DFT results

[HSE06@PBE] Zr2SSe3 (C2), on the lattice of Sn2SSe3: theoretical electronic band gap = 2.29 eV
[HSE06@PBE] Ga3AlP4 (Amm2): theoretical electronic band gap = 2.26 eV
[r2SCAN+D3(BJ)] CuAu-ordered Al0.5Ga0.5N: theoretical electronic band gap = 3.44 eV
[GGA-PBE] InAgPCl (No. 187), at 2 GPa: theoretical electronic band gap = 0.00 eV
[GLLB-SC] ordered Hf0.75Zr0.25O2 (No. 121): theoretical electronic band gap = 7.68 eV
[GGA-PBE] TiCaO3 (No. 99), on the lattice of PbTiO3: theoretical electronic band gap = 2.33 eV [lab value: unstrained TiCaO3 (Pnma): band gap 3.6 eV (approximate)]
[PBE0] Na3AgO3 (P42/mnm), on the lattice of Na3CuO3: theoretical electronic band gap = 3.83 eV
[PBEsol0] ordered CsI0.5Br0.5 (No. 225), +1.6% biaxial strain in the (001) plane, other dimensions held: theoretical electronic band gap = 5.67 eV
[WC] AlGaTe3 (No. 8): theoretical electronic band gap = 0.22 eV
[PW91] MoRe (P3m1): theoretical electronic band gap = 0.00 eV [lab value: MoRe (phase not stated): band gap 0 eV (a metal, no gap)]
[GW (G0W0 from PBE)] AlLiS2 (No. 156), +3% biaxial strain in the (0001) plane: theoretical electronic band gap = 3.03 eV
[GW (G0W0 from PBE)] YIn2GaO6 (P-6m2): theoretical electronic band gap = 2.32 eV
[HSE06@PBE] GaB2N2P (P3m1), at 16 GPa: theoretical electronic band gap = 1.34 eV
[PBE+U] NbVO4 (No. 65): theoretical electronic band gap = 0.00 eV
[MS2] GeSi2C2 (No. 160): theoretical electronic band gap = 0.00 eV
[TPSS] ordered Ta0.25Nb0.75As0.5P0.5 (No. 8), +1% biaxial strain in the (001) plane: theoretical electronic band gap = 0.00 eV
[GGA-PBEsol] SnLiSr (No. 194), +1.5% biaxial strain in the (0001) plane, other dimensions held: theoretical electronic band gap = 0.00 eV
[LDA] HfCo4Al8 (I4/mmm), +4.5% biaxial strain in the (110) plane, other dimensions held: theoretical electronic band gap = 0.00 eV
[LAK] B2 HfCo (No. 221) (remark: not the ground state): theoretical electronic band gap = 0.00 eV
[HSE] ordered Sn0.5Ge0.25Si0.25 (No. 160): theoretical electronic band gap = 0.55 eV
[PBE+rVV10L] ordered Cd0.5Hg0.5S0.5Se0.5 (No. 160): theoretical electronic band gap = 0.00 eV
[HSE06@PBE] trigonal Mg3As2, +2% biaxial strain in the (10-10) plane (remark: doubtful: the step to a band edge, which was taken from another method's bands, may not hold here): theoretical electronic band gap = 1.43 eV [lab value: unstrained Mg3As2 (cubic, Ia-3): band gap 2.6 eV]
[GGA-PBEsol] Ga3AlAsP2Sb (Amm2): theoretical electronic band gap = 0.44 eV
[B3LYP] PbGe3Se4 (No. 6): theoretical electronic band gap = 1.65 eV
[LDA] 6H-CdI2 (No. 164), +1.5% biaxial strain in the (0001) plane: theoretical electronic band gap = 1.98 eV [lab value: unstrained CdI2 (P63mc): band gap 3.47 eV (an indirect gap, at an unstated temperature, from the absorption edge)]
[GW (G0W0 from PBE)] alpha-Ga2O3 (R-3c), +3% biaxial strain in the (0001) plane: theoretical electronic band gap = 3.77 eV [lab value: unstrained Ga2O3 (α, corundum, R-3c): band gap 5.1 eV]
[r²SCAN] ordered Y2Mg0.5Zn0.5S4 (No. 216): theoretical electronic band gap = 1.61 eV
[GGA-PBEsol] Al2GaYN4 (No. 10): theoretical electronic band gap = 0.76 eV
[PBE0@PBE] antifluorite Li2Te, +0.75% uniaxial strain along [001]: theoretical electronic band gap = 3.81 eV
[GGA-PBE] YTaO4 (P21): theoretical electronic band gap = 3.21 eV [lab value: YTaO4 (phase not stated): optical gap 5.0 eV (luminescence excitation spectrum)]
[r²SCAN] Ti2PbSrO6 (No. 123), -3% biaxial strain in the (001) plane: theoretical electronic band gap = 2.14 eV [lab value: Pb0.5Sr0.5TiO3 (alloy): optical gap 3.55 eV (film)]
[r²SCAN] Mo4SSeTe6 (Pm), -1.5% uniaxial strain along [010]: theoretical electronic band gap = 0.75 eV